Calculated properties

Br2 Ni1 [R3̄m] was studied in rev-vdW-DF2 (remark: open d shells are described poorly without a U), where its average volume per atom equals 23 Å³ per atom. In the lab, it shows a volume of 24.21 Å³/atom (diffraction).
RuBr3 [P63/mcm] was studied in rev-vdW-DF2 (remark: has imaginary modes; open d shells are described poorly without a U), where its average volume per atom equals 27 Å³ per atom. When it is measured, the volume is 26.69 Å³/atom (293 K, diffraction).
Within rev-vdW-DF2, NaCl-type RhH is found to have an average volume per atom of 8 Å³ per atom.
Within rev-vdW-DF2, B1 N1 [P6̄m2] is found to have an average volume per atom of 9 Å³ per atom. As measured, B1 N1 (F-43m) has a volume of 5.91 Å³/atom (diffraction).